First-principles data

When cubic CsPbBr$_{3}$ (Pm$\bar{3}$m, cubic) ((001) plane strained biaxially by +1.5%, remaining dimensions unchanged) is calculated with GW (G0W0 from PBE), the calculated minimum direct band gap is 2.316 eV.
When rutile-type CoF$_{2}$ is calculated with r2SCANh, the calculated minimum direct band gap is 3.722 eV and the maximum site-projected spin moment is 2.774 Bohr magnetons. Experiment gives it an ordered moment of 2.57 μB (rutile, powder, for Co, neutron diffraction).